{"formula": "Cd6S3SeTe2", "sg": "Pmm2", "xc": "LDA", "heat of formation [eV/atom]": -0.52}
{"formula": "Y2NP", "sg": "R-3m", "case": "[1-100] axis strained uniaxially by -1.6%", "xc": "PET-OMAD-S (machine-learned potential)", "average volume per atom [Å^3/atom]": 17.7}
{"formula": "Al8As7Sb", "sg": "Pm", "xc": "PBEsol", "shortest Sb–neighbor distance in the first coordination shell [Å]": 2.597, "longest Sb bond length in the first coordination shell [Å]": 2.637}
{"formula": "Ag2CaO2", "sg": "C2/c", "xc": "MACE-MPA-0 (machine-learned potential)", "Voigt–Reuss–Hill shear modulus [GPa]": 10.88, "Hill Young's modulus E_H [GPa]": 29.73, "VRH Poisson's ratio": 0.366, "polycrystalline longitudinal sound velocity [km/s]": 3.189, "isotropic aggregate V_S [km/s]": 1.466, "Debye temperature Θ_D from the average sound velocity [K]": 184.7}
{"formula": "Zn4CuGaO6", "sg": "P2/m", "xc": "PBEsol", "⟨d_NN⟩ (Zn site, 6-fold coordination) [Å]": 2.154}
{"formula": "Ti5Cr2N7", "sg": "C2/m", "case": "C2/m ordering, 33% unlike pairs", "xc": "revPBE", "remark": "doubtful: it includes the strain energy of another functional's geometry", "total energy with respect to the C2/m configuration with 38% unlike-atom pairs [meV per atom]": -6.644}
{"formula": "MgRuSn4", "sg": "I4/mcm", "measured": "a = 6.747, c = 11.181 Å (diffraction)", "xc": "PBE", "a [Å]": 6.850, "unit-cell edge length c [Å]": 11.39, "calculated density [g/cc]": 7.461, "average nearest-neighbor distance ⟨d_NN⟩ [Å]": 2.866}
{"formula": "Au2AgSn", "sg": "P-6m2", "xc": "PET-OMAD-S (machine-learned potential)", "remark": "without LO-TO splitting", "highest Γ-point phonon frequency [cm⁻¹]": 165}
{"formula": "Cu2ScGaO4", "sg": "P-3m1", "xc": "PBEsol", "K_0 [GPa]": 157}
{"formula": "zinc-blende GaAs", "case": "under biaxial strain of +1.5% in the (001) plane", "measured": "unstrained GaAs (F-43m): band gap = 1.43 eV (bulk)", "xc": "RPBE", "theoretical energy gap [eV]": 0.00}
{"formula": "CdMnTiO4", "sg": "Imma", "xc": "PBE+U", "total magnetic moment per atom [μB/atom]": 0.00}
{"formula": "Ge5SiC2", "sg": "R3m", "case": "under biaxial strain of +2% in the (0001) plane", "xc": "GFN1-xTB (tight binding)", "average volume per atom [Å^3/atom]": 18.7}